Simulation summary

HfWN2 [P-6m2] | PET-OMAD-S (machine-learned potential) (remark: without LO-TO splitting) | top zone-centre optical mode: 583 cm⁻¹
La2O3 [P6/mmm] | GW (G₀W₀@PBE) | computed band-gap energy: 2.57 eV; vs measured: La2O3 (P-3m1): band gap = 6.0 eV (approximate)
In2S2Te [I41md, No. 109] | SevenNet-0 (machine-learned potential) | frequency of the lowest Γ-point optical mode (negative values denote imaginary frequencies): 30.30 cm⁻¹
fcc Co | GGA-PBE (remark: doubtful) | V/N: 10.3 Å^3/atom; vs measured: volume = 11.13 Å³/atom (diffraction)
TiMoC2 [P-6m2, No. 187] | r²SCAN | frequency of the lowest Γ-point optical mode (negative values denote imaginary frequencies): 285.6 cm⁻¹
InSc2YN4 [P2/m, No. 10] | LAK | V/N: 12.9 Å^3/atom
CrWTaC [P-3m1, No. 164] | DFT-LDA | V/N: 12.6 Å^3/atom
BiLiCl4 [C2/m, No. 12] | PBE+D3(BJ) (remark: without LO-TO splitting) | top zone-centre optical mode: 267 cm⁻¹
ordered GaTe0.5Se0.5 [R3m, No. 160] | PBE+D3(BJ) | frequency of the lowest Γ-point optical mode (negative values denote imaginary frequencies): 49.31 cm⁻¹
WNbS4, freestanding sheet, +1.5% biaxial strain in its plane | PET-OMat-S (machine-learned potential) | ΔE vs. the undeformed cell: 6.592 meV/atom | mean in-plane stress (σ_xx + σ_yy)/2 (negative in compression): 2.199 N/m
SbVSe4 [P-6m2], spins ferromagnetic | SCAN | mean density of states in a window of roughly ±0.4 eV centred on E_F: 0.380 states/eV per atom | DOS spin polarization near E_F: 20.01 % | highest spin moment of any atom: 1.265 μ_B
HgS [P63mc, No. 186], started as P63mc (form 2) | HSE | computed band-gap energy: 0.41 eV; vs measured: HgS (α (cinnabar), P3121): band gap = 2.03 eV (298 K, direct)